Calculated properties

| Crystal | Space group | System | Method | Remark | Room-temperature resistivity [μΩ-cm] | observed |
|---|---|---|---|---|---|---|
| hcp Zr | - | at 6 GPa | r2SCAN | - | 41.3 | Zr (α hcp, P63/mmc) at ambient pressure: resistivity = 40 μΩ cm |
| WC-type VN | - | - | PBEsol | doubtful | 19.0 | VN (cubic (A1), Fm-3m): resistivity = 86 μΩ cm |
| Ag | - | +1.5% shear strain between [110] and [001] | PBEsol | - | 1.6 | unstrained Ag (Fm-3m): resistivity = 1.59 μΩ cm (DC) |
| hcp Y | P63/mmc | at 4.5 GPa | PBEsol | - | 52.7 | Y (hcp, P63/mmc) at ambient pressure: resistivity = 57 μΩ cm (293 K) |
| B2 RuGa | Pm-3m | at 1.5 GPa | PBEsol | - | 10.8 | - |
| C3 Ta2 Ti1 | I4/mmm, tetragonal | - | PBEsol | - | 14.5 | - |
| NbWAlC | P63mc | - | PBEsol | - | 16.8 | - |
| hexagonal close-packed Mg | - | - | r2SCAN | - | 4.1 | resistivity = 4.5 μΩ cm (hcp, 293 K) |
| WMoC | P3m1 | - | PBEsol | - | 11.9 | - |
| hexagonal VB₂ | - | at 15 GPa | PBEsol | - | 6.1 | VB2 (P6/mmm) at ambient pressure: resistivity = 41 μΩ cm (295 K) |
| Ir | - | +3% biaxial strain in the (001) plane | PBEsol | - | 5.7 | unstrained Ir (Fm-3m): resistivity = 5.3 μΩ cm (293 K) |
| fluorite-type PtAl2 | Fm-3m | +2.4% biaxial strain in the (110) plane | PBEsol | - | 7.4 | - |